DFT results

AlLaNi [P-62m], +2.4% biaxial strain parallel to (0001) by DFT-PBEsol -> volume 19.7 Å³/atom
As3GaIn5Sb3 [Pmm2] by DFT-PBEsol -> volume 30.4 Å³/atom
strontium iron tungstate (Sr2FeWO6) [Fm-3m], ferromagnetic order by WC -> density of states within about 0.4 eV of the Fermi level 0.229 states/eV per atom, spin polarisation near the Fermi level -49.12 %, largest spin moment on one atom 3.530 μB; vs measured: Sr2FeWO6 (P21/c): ordered moment 3.86 μB (for Fe, 10 K, neutron powder diffraction)
Al2SeS [R3m] by DFT (LDA) -> calculated smallest direct gap 2.308 eV